First-principles data

Formula	Space group	Case	Method	Remark	Result	lab value
C10H8	P21/c	at 1.5 GPa	r2SCAN+D3(BJ)	-	lowest optical phonon frequency at Γ (imaginary shown as negative) 77.14 cm^-1	-
α-rhombohedral boron	-	-1.6% uniaxial strain along [11-20]	HSE03	-	calculated direct gap E<sub>g</sub>,dir 2.126 eV; hole effective mass (harmonic mean over directions) 0.266 m_e	B (amorphous): smallest direct gap = 1.38 eV (film, from spectral dependence of imaginary permittivity, optical constants); unstrained B (β-rhombohedral, R-3m): hole mass = 1.8 m_e
Mg2ZrGeN4	P2/m	-	PBEsol	-	heat of formation -0.90 eV/atom	-
Mo<sub>2</sub>Nb<sub>2</sub>CN<sub>3</sub>	P3m1, No. 156	at 1.5 GPa	r2SCAN	-	lattice constant a 2.917 Å; c-axis lattice parameter 11.49 Å; density ρ 8.470 g/cm³; average nearest-neighbour interatomic distance 2.178 Å; minimum first-shell coordination distance d<sub>min</sub> of C 2.218 Å; distance from C to its farthest first-shell neighbor 2.222 Å	-
B<sub>2</sub>SbAs	P-4m2, No. 115	-	LDA	-	hole effective mass (harmonic mean over directions) 0.237 m_e	-
SrSnO<sub>3</sub> (strontium stannate)	Imma, No. 74	+2% biaxial strain in the (100) plane	r2SCAN	-	V/N 13.7 Å^3/atom	unstrained SrSnO3 (Pnma): volume = 13.13 Å³/atom (diffraction)
C<sub>10</sub>H<sub>12</sub>O<sub>8</sub>	P-1, No. 2	at 4.5 GPa	r2SCAN+D3(BJ)	-	effective mass of electrons 3.74 m_e	-
AlInB<sub>2</sub>As<sub>4</sub>	I-42m, No. 121	-	MACE-MPA-0 (machine-learned potential)	-	heat of formation 0.05 eV/atom	-
Sr<sub>2</sub>AlNbO<sub>6</sub> (strontium aluminum niobate)	P4/mmm, No. 123	-2% uniaxial strain along [001]	HSE12	-	calculated direct gap E<sub>g</sub>,dir 2.833 eV	-
Pd<sub>2</sub>Co<sub>2</sub>Fe<sub>3</sub>Mn	Amm2, No. 38	at 15 GPa	SOGGA11	doubtful	magnetization M 0.99 μB per atom	-
BaHfAs2O8	P-3m1	-	CHGNet 0.3.0 (machine-learned potential)	without LO-TO splitting	top zone-centre optical mode 964 cm^-1	-
Al<sub>3</sub>ZnAsSe<sub>4</sub>	P1, No. 1	-	PBEsol	-	heat of formation -0.71 eV/atom	-